According to r2SCAN meta-GGA, As2Cu2Mn2Te2Y (P-3m1, trigonal) has an incompressibility of 30 GPa.
At the r2SCAN+rVV10 level, the (331) surface of HgPbPd2 (Fm-3m, cubic) shows a surface energy of 1.02 J/m².
According to r2SCAN+rVV10, Ga2O5Sn2 (Cmmm, orthorhombic) has a theoretical VBM–CBM gap of 0.16 eV.
At the r2SCAN+rVV10 level, O6RuW (P4/m, tetragonal) shows a density of 6.27 g/cm^3 and a cohesive energy of 5.54 eV atom⁻¹.
According to r2SCAN+U, BiFe2CrO6 (R3) has a shear modulus of elasticity of 70 GPa and a Young's modulus of elasticity of 185 GPa.
At the r2SCAN meta-GGA level, Mn3Ni (P63/mmc, hexagonal) shows a spin-spiral stabilization energy relative to the most stable collinear configuration of 0.0 meV per magnetic atom, an angular deviation δθ from collinearity for the nearest twisted spin pair in the magnetic spiral of 0.00 ° and a turn angle per unit length of the magnetic spiral of 0 ° per nm.
At the r2SCAN meta-GGA level, O5PtScTm (Cm, monoclinic) shows a density of 8.56 g/cm^3 and an energy relative to the most stable decomposition products of 60 meV/atom.
According to the RPA on the volume (on r2SCAN's orbitals), B2CaCo2N (I4/mmm, tetragonal) has a V0 (RPA) of 10.48 Å^3/atom.
At the r2SCAN+U level, AlRuO4 (P2/c) shows a volume of 9.6 Å^3/atom.
At the r2SCAN+rVV10 level, BiO6SiV (P-6c2, hexagonal) shows a volume of 13.1 Å^3/atom.
At the r2SCAN meta-GGA level, VCoSb (F-43m) shows a ΔEf of -0.18 eV atom⁻¹.
At the r2SCAN meta-GGA level, the (010) surface of Mn2MoF7 (C2) (remark: may be polar) shows a surface energy of 0.66 J/m².
According to r2SCAN+U, La3FeAl2O9 (P-3c1) has a volume of 11.3 Å^3/atom.
According to r2SCAN meta-GGA, SmMnAlGe (Cmcm) has an incompressibility of 80 GPa.
At the r2SCAN meta-GGA level, NSc3Zr (P21/m, monoclinic) (remark: the magnetic order is undecided) shows a net magnetization of 0.00 μ_B/atom.
In the lab, Ti2O3 (corundum, R-3c) shows a band gap of 0.2 eV (optical conductivity). At the r2SCAN+DMFT on the frontier bands at 600 K, paramagnetic level, Ti2O3 (Immm) (bands: r2scan, kelvin: 600) shows a paramagnetic band gap from DMFT on the frontier bands of 0.0 eV and a long-lived μ_loc (DMFT, frontier bands) of 0.40 μB.